{"compound": "AlPt2Zr2Sb", "space_group": "I-42d", "method": "DFT-r2SCAN", "dE_g/dP [meV/GPa]": 12.3, "calculated band-gap deformation potential dE_g/d ln V [eV]": -1.78, "calculated a_V (lowest direct gap) [eV]": -1.78, "bulk modulus [GPa]": 144}
{"compound": "C8H19AlCl2N2", "space_group": "P2_1", "method": "r2SCAN+rVV10", "dE_g/dP [meV/GPa]": 232, "calculated band-gap deformation potential dE_g/d ln V [eV]": -2.09, "calculated a_V (lowest direct gap) [eV]": -2.15, "bulk modulus [GPa]": 9.0}
{"compound": "Bi2Te3", "space_group": "R-3c", "method": "r2SCAN+rVV10", "dE_g/dP [meV/GPa]": 26.3, "calculated band-gap deformation potential dE_g/d ln V [eV]": -1.10, "calculated a_V (lowest direct gap) [eV]": -0.51, "bulk modulus [GPa]": 41.9, "experimental value": "Bi2Te3 (R-3m): pressure slope of the gap -20 meV/GPa, bulk modulus 28.1 GPa (powder, equation-of-state fit below 3.2 GPa)"}
{"compound": "MoSc3O7", "space_group": "C222_1", "method": "r2SCAN+U", "dE_g/dP [meV/GPa]": -0.4, "calculated band-gap deformation potential dE_g/d ln V [eV]": 0.06, "calculated a_V (lowest direct gap) [eV]": -1.64, "volume dependence of the magnetic moment, ∂ln m/∂ln V": 0.21, "bulk modulus [GPa]": 166}
{"compound": "MoMgLa2O6", "space_group": "P-1", "method": "r2SCAN+U", "dE_g/dP [meV/GPa]": -2.1, "calculated band-gap deformation potential dE_g/d ln V [eV]": 0.32, "calculated a_V (lowest direct gap) [eV]": 0.17, "volume dependence of the magnetic moment, ∂ln m/∂ln V": 0.23, "bulk modulus [GPa]": 149}
{"compound": "Ca6N3Br2Cl", "space_group": "P-3m1", "method": "DFT-r2SCAN", "dE_g/dP [meV/GPa]": -29.2, "calculated band-gap deformation potential dE_g/d ln V [eV]": 1.81, "calculated a_V (lowest direct gap) [eV]": 1.81, "bulk modulus [GPa]": 62.0}
{"compound": "Ca3Se2S", "space_group": "Immm", "method": "r2SCAN+rVV10", "dE_g/dP [meV/GPa]": -43.3, "calculated band-gap deformation potential dE_g/d ln V [eV]": 2.45, "calculated a_V (lowest direct gap) [eV]": 1.12, "bulk modulus [GPa]": 56.7}
{"compound": "C12H8CdN4O2", "space_group": "P21/c", "method": "r2SCAN+rVV10", "dE_g/dP [meV/GPa]": -100, "calculated band-gap deformation potential dE_g/d ln V [eV]": 0.80, "calculated a_V (lowest direct gap) [eV]": 0.90, "bulk modulus [GPa]": 8.0}
{"compound": "AlCs3Ge2O7", "space_group": "C2/c", "method": "DFT-r2SCAN", "dE_g/dP [meV/GPa]": 105, "calculated band-gap deformation potential dE_g/d ln V [eV]": -3.42, "calculated a_V (lowest direct gap) [eV]": -3.54, "bulk modulus [GPa]": 32.6}
{"compound": "C22H26O6S", "space_group": "Amm2", "method": "r2SCAN+rVV10", "dE_g/dP [meV/GPa]": -115, "calculated band-gap deformation potential dE_g/d ln V [eV]": 1.26, "calculated a_V (lowest direct gap) [eV]": 1.03, "bulk modulus [GPa]": 11.0}
{"compound": "CsMgInAs2", "space_group": "C2/m", "method": "r2SCAN+rVV10", "dE_g/dP [meV/GPa]": 76.2, "calculated band-gap deformation potential dE_g/d ln V [eV]": -2.15, "calculated a_V (lowest direct gap) [eV]": -2.09, "bulk modulus [GPa]": 28.2}
{"compound": "SnOF2", "space_group": "P21", "method": "DFT-r2SCAN", "dE_g/dP [meV/GPa]": 26.2, "calculated band-gap deformation potential dE_g/d ln V [eV]": -2.11, "calculated a_V (lowest direct gap) [eV]": -2.32, "bulk modulus [GPa]": 80.4}
{"compound": "melilite-type MnEu2Si2O7", "method": "r2SCAN+U", "dE_g/dP [meV/GPa]": -8.8, "calculated band-gap deformation potential dE_g/d ln V [eV]": 0.80, "calculated a_V (lowest direct gap) [eV]": 0.77, "volume dependence of the magnetic moment, ∂ln m/∂ln V": 0.03, "bulk modulus [GPa]": 90.9}
{"compound": "IrNiCa2O6", "space_group": "C2/m", "method": "r2SCAN+U", "dE_g/dP [meV/GPa]": -2.9, "calculated band-gap deformation potential dE_g/d ln V [eV]": 0.44, "calculated a_V (lowest direct gap) [eV]": 0.46, "volume dependence of the magnetic moment, ∂ln m/∂ln V": 0.26, "bulk modulus [GPa]": 153}
{"compound": "Ni3VO4(AsO4)", "space_group": "C2/m", "method": "r2SCAN+U", "dE_g/dP [meV/GPa]": -8.1, "calculated band-gap deformation potential dE_g/d ln V [eV]": 1.19, "calculated a_V (lowest direct gap) [eV]": 0.75, "volume dependence of the magnetic moment, ∂ln m/∂ln V": 0.05, "bulk modulus [GPa]": 147}
{"compound": "HgGeSe", "space_group": "P3m1", "method": "r2SCAN+rVV10", "dE_g/dP [meV/GPa]": -635, "calculated band-gap deformation potential dE_g/d ln V [eV]": 11.6, "calculated a_V (lowest direct gap) [eV]": 5.32, "bulk modulus [GPa]": 18.2}
{"compound": "Cu2ZnSnS4", "space_group": "I-42m", "method": "DFT-r2SCAN", "dE_g/dP [meV/GPa]": 38.5, "calculated band-gap deformation potential dE_g/d ln V [eV]": -2.98, "calculated a_V (lowest direct gap) [eV]": -2.98, "bulk modulus [GPa]": 77.4, "experimental value": "Cu2ZnSnS4 (ordered kesterite, I-4): bulk modulus 74 GPa (300 K, high-pressure powder XRD)"}
{"compound": "SnCoS", "space_group": "P2_1/c", "method": "DFT-r2SCAN", "dE_g/dP [meV/GPa]": 1.9, "calculated band-gap deformation potential dE_g/d ln V [eV]": -0.22, "calculated a_V (lowest direct gap) [eV]": -2.17, "bulk modulus [GPa]": 119}
{"compound": "Fr2ZnS2", "space_group": "Ibam", "method": "r2SCAN+rVV10", "dE_g/dP [meV/GPa]": 157, "calculated band-gap deformation potential dE_g/d ln V [eV]": -3.84, "calculated a_V (lowest direct gap) [eV]": -4.27, "bulk modulus [GPa]": 24.4}
{"compound": "HfInAgS3", "space_group": "Cmcm", "method": "DFT-r2SCAN", "dE_g/dP [meV/GPa]": -31.9, "calculated band-gap deformation potential dE_g/d ln V [eV]": 1.50, "calculated a_V (lowest direct gap) [eV]": 0.61, "bulk modulus [GPa]": 46.9}
{"compound": "In3ZnAsSe4", "space_group": "P1", "method": "r2SCAN+rVV10", "dE_g/dP [meV/GPa]": 28.5, "calculated band-gap deformation potential dE_g/d ln V [eV]": -1.06, "calculated a_V (lowest direct gap) [eV]": -1.06, "bulk modulus [GPa]": 37.3}
{"compound": "RuAgCaF6", "space_group": "P4_2nm", "method": "DFT-r2SCAN", "dE_g/dP [meV/GPa]": -8.2, "calculated band-gap deformation potential dE_g/d ln V [eV]": 0.60, "calculated a_V (lowest direct gap) [eV]": 0.53, "volume dependence of the magnetic moment, ∂ln m/∂ln V": 0.17, "bulk modulus [GPa]": 73.7}
{"compound": "C12H11Br2CuN3", "space_group": "P2_1", "method": "r2SCAN+rVV10", "dE_g/dP [meV/GPa]": -77.6, "calculated band-gap deformation potential dE_g/d ln V [eV]": 0.90, "calculated a_V (lowest direct gap) [eV]": 0.81, "bulk modulus [GPa]": 11.6}
{"compound": "Mn2ZnF6", "space_group": "P4_2/mnm", "method": "r2SCAN+U", "dE_g/dP [meV/GPa]": -13.9, "calculated band-gap deformation potential dE_g/d ln V [eV]": 1.40, "calculated a_V (lowest direct gap) [eV]": 1.23, "volume dependence of the magnetic moment, ∂ln m/∂ln V": 0.06, "bulk modulus [GPa]": 101}
{"compound": "CrLa2N4", "space_group": "Pnma", "method": "DFT-r2SCAN", "dE_g/dP [meV/GPa]": -0.4, "calculated band-gap deformation potential dE_g/d ln V [eV]": 0.05, "calculated a_V (lowest direct gap) [eV]": 0.45, "bulk modulus [GPa]": 116}
{"compound": "FeMnCuO4", "space_group": "P4_122", "method": "r2SCAN+U", "dE_g/dP [meV/GPa]": 12.2, "calculated band-gap deformation potential dE_g/d ln V [eV]": -2.06, "calculated a_V (lowest direct gap) [eV]": -2.09, "volume dependence of the magnetic moment, ∂ln m/∂ln V": 0.58, "bulk modulus [GPa]": 169}
{"compound": "Er2SrO4", "space_group": "Pnma", "method": "DFT-r2SCAN", "remark": "4f levels left out", "dE_g/dP [meV/GPa]": -3.9, "calculated band-gap deformation potential dE_g/d ln V [eV]": 0.50, "calculated a_V (lowest direct gap) [eV]": 0.50, "bulk modulus [GPa]": 128}
{"compound": "CsAu(NH3)", "space_group": "C2/c", "method": "DFT-r2SCAN", "dE_g/dP [meV/GPa]": -8.6, "calculated band-gap deformation potential dE_g/d ln V [eV]": 0.12, "calculated a_V (lowest direct gap) [eV]": -0.65, "bulk modulus [GPa]": 14.3}
{"compound": "GeNb(PO4)3", "space_group": "R3c", "method": "DFT-r2SCAN", "dE_g/dP [meV/GPa]": 2.6, "calculated band-gap deformation potential dE_g/d ln V [eV]": -0.23, "calculated a_V (lowest direct gap) [eV]": -0.04, "bulk modulus [GPa]": 88.9}
{"compound": "Eu4OBr6", "space_group": "P6_3mc", "method": "r2SCAN+rVV10", "dE_g/dP [meV/GPa]": 70.6, "calculated band-gap deformation potential dE_g/d ln V [eV]": -2.68, "calculated a_V (lowest direct gap) [eV]": -2.76, "volume dependence of the magnetic moment, ∂ln m/∂ln V": 0.01, "bulk modulus [GPa]": 37.9}
{"compound": "Lu6Ge4O17", "space_group": "P2/c", "method": "DFT-r2SCAN", "dE_g/dP [meV/GPa]": 12.1, "calculated band-gap deformation potential dE_g/d ln V [eV]": -1.46, "calculated a_V (lowest direct gap) [eV]": -1.46, "bulk modulus [GPa]": 121}
{"compound": "EuClF", "space_group": "P4/nmm", "method": "DFT-r2SCAN", "dE_g/dP [meV/GPa]": -59.0, "calculated band-gap deformation potential dE_g/d ln V [eV]": 3.30, "calculated a_V (lowest direct gap) [eV]": 3.23, "volume dependence of the magnetic moment, ∂ln m/∂ln V": 0.01, "bulk modulus [GPa]": 55.9}